First-principles data

Q: What does DFT (PBEsol) give for Sc2GeTe (space group P63/mmc) (+3.6% uniaxial strain along [11-20]) (remark: without LO-TO splitting)?
A: The highest Γ-point phonon frequency is 261 cm⁻¹.

Q: What does DFT (PBEsol) give for SrW2O6 (space group C2/m) (-1% biaxial strain in the (001) plane)?
A: The frequency of the lowest Γ-point optical mode (negative values denote imaginary frequencies) is 109.5 cm⁻¹.

Task: estimate the DFT (r2SCAN) result for Cs5H3F2 (space group C2/m).
Answer: enthalpy of formation -1.30 eV per atom

Task: estimate the hybrid DFT (HSE06) result for Lu2PdAg (space group P4/mmm) (+0.5% uniaxial strain along [110]) (remark: without LO-TO splitting).
Answer: highest Γ-point phonon frequency 126 cm⁻¹

Task: estimate the hybrid DFT (HSE06) result for Cu2Ge4SbAs5 (space group Cm).
Answer: enthalpy of formation -0.03 eV per atom

Q: What does DFT (LDA) give for SrMoF6 (space group C2/m) (+1.5% biaxial strain in the (100) plane, other dimensions held)?
A: The average DOS within approximately ±0.2 eV of the Fermi level is 0.925 states/eV per atom, the spin polarization near E_F is 100 % and the maximum site-projected spin moment is 1.526 Bohr magnetons.

In experiments on Mo3Ge (Pm-3n), the Debye temperature is 510 K (polycrystal, calorimetric, low-temperature specific heat).
Task: estimate the DFT (PBEsol) result for A15 Mo3Ge (space group Pm-3n).
Answer: Poisson's ratio ν_H in the Hill approximation 0.284, longitudinal wave velocity of the polycrystalline aggregate 6.526 km/s, polycrystalline shear wave velocity 3.582 km/s and Debye temperature (elastic) 485.0 K

Q: What does DFT (PBEsol) give for TaNi4Al5 (space group P4/mmm)?
A: The average DOS within approximately ±0.2 eV of the Fermi level is 0.384 states/eV per atom, the G_VRH is 87.32 GPa, the E_VRH is 224.1 GPa, the elastic stiffness constant C11 is 268.8 GPa, the elastic stiffness constant C12 is 114.8 GPa and the elastic stiffness constant C13 is 140.6 GPa.

Task: estimate the N12 result for Cd3Hg3Se5Te (space group P3m1) (-1.5% biaxial strain in the (10-10) plane).
Answer: E_strain 2.936 meV/atom and half-trace of the in-plane stress tensor (compression negative) -0.982 GPa

Task: estimate the DFT (r2SCAN) result for Sc2InAlN4 (space group P3m1) (at 4 GPa) (remark: doubtful: the cell's symmetry or starting geometry may have kept it from a lower structure).
Answer: frequency of the lowest Γ-point optical mode (negative values denote imaginary frequencies) 86.56 cm⁻¹, average lattice thermal conductivity at 300 K 36.02 W/mK, lattice thermal conductivity perpendicular to the c axis at 300 K 43.10 W/mK, phonon thermal conductivity along the c-axis at 300 K 21.87 W/mK and κ_l,avg (300 K, no isotope scattering) 36.08 W/mK

Task: estimate the hybrid DFT (HSE06) result for CsLuS2 (space group P63/mmc).
Answer: volume 28.0 Å³ per atom

Task: estimate the DFT (r2SCAN) result for Mg4Sc4ZnCu (space group Cmmm).
Answer: enthalpy of formation -0.16 eV per atom

Q: What does DFT (PBEsol) give for CaZn2P2 (space group P-3m1) (+3% biaxial strain in the (0001) plane)?
A: The out-of-plane strain ε_⊥ for the (0001) orientation is -1.687 %.

Q: What does DFT (r2SCAN) give for Cr3Co4Zn (space group R-3m)?
A: The crystallographic density D_x is 8.414 g/cm3, the average distance from each atom to its closest neighbor is 2.416 Å, the lattice parameter a is 3.987 Å, the unit-cell edge length c is 19.65 Å and the mean first-shell distance at the Cr site is 2.567 Å.

Q: What does MACE-MPA-0 (machine-learned potential) give for Y6Cr2InN3 (space group C2/m) (remark: not the ground state)?
A: The incompressibility is 66 GPa.

Task: estimate the DFT (PBEsol) result for PdAg (space group Pmmn).
Answer: incompressibility 158 GPa